DFT results

| crystal | space group | system | experiment | method | result |
|---|---|---|---|---|---|
| FeYSi | No. 129 | - | c = 6.8 Å (powder) | r²SCAN | cell parameter a 4.041 angstrom; cell parameter along the c axis 6.446 angstrom |
| GaInCu2O4 | No. 44 | phosphorus-for-oxygen substitution (PO) (site 4 of 4), 1 in 16 | - | r²SCAN | cell parameter a 3.174 angstrom; b lattice parameter 23.36 angstrom; cell parameter along the c axis 5.504 angstrom; average bond length at the dopant site (4 nearest neighbors) 2.281 angstrom; lattice volume change on a per-atom basis 4.049 % |